Calculated properties

Crystal & Symmetry & experimental value & Method & Remark & Result \\
\hline
ThFe2B2 & I4/mmm & - & DFT-r2SCAN & - & ΔE$_{f}$ -0.28 eV atom⁻¹ \\
PbS$_{2}$Se$_{2}$Sn$_{3}$ & Pm & - & r2SCAN, averaged at 300 K & - & average effective mass of holes 0.40 m₀ \\
BiCr3Se6 & C2/m & - & r2SCAN+rVV10 & - & V/N 23.6 Å^3/atom \\
K$_{4}$OSb$_{2}$Sr$_{2}$ & I4/mmm & - & r2SCAN+rVV10 & - & ΔE$_{f}$ -1.21 eV atom⁻¹ \\
GaN$_{3}$Sr$_{3}$ & P6$_{3}$/m & volume 19.25 Å³/atom (235 K, diffraction) & DFT-r2SCAN & - & V/N 19.2 Å^3/atom \\
2H-I$_{2}$Pb & P-3m1 & I2Pb (layered hexagonal, P-3m1): highest zone-centre phonon 94.1 cm⁻¹ (film, 300 K, Raman) & r2SCAN+rVV10 & without LO-TO splitting & top zone-centre optical mode 114 cm^-1 \\
B$_{2}$BeIr$_{5}$Mg$_{2}$ & P4/mbm & - & DFT-r2SCAN & - & magnetic moment per atom 0.00 Bohr magnetons per atom \\
As$_{2}$Sn$_{2}$Sr & R-3m & volume 27.27 Å³/atom (diffraction) & rev-vdW-DF2 & - & V/N 28.1 Å^3/atom \\
AlPd$_{2}$Sr$_{2}$ & Fdd2 & - & DFT-r2SCAN & - & flat-surface solar absorptance 39 %; −ε′/ε″ (633 nm) 0.67; optical reflectivity at a wavelength of 633 nm 62 %; luminous transmittance in daylight (10 nm film) 42 %; difference in reflectivity between polarization directions at a wavelength of 633 nm 15 points; second-largest principal plasma energy ħω_p as a fraction of the largest 0.78 \\
RhIr & P4/mmm & - & DFT (LDA) & - & TDDFT reflectance at 58.4 nm 28.9 %; TDDFT reflectance at 30.4 nm 2.28 %; TDDFT absorption depth at 58.4 nm 3.8 nm; TDDFT absorption depth at 30.4 nm 13.6 nm \\
Y2Sc2Si2C & I4/mmm & - & DFT-r2SCAN & - & V/N 20.6 Å^3/atom \\
F$_{6}$NiZn & R-3 & - & r2SCAN+U & - & ΔE$_{f}$ -1.96 eV atom⁻¹ \\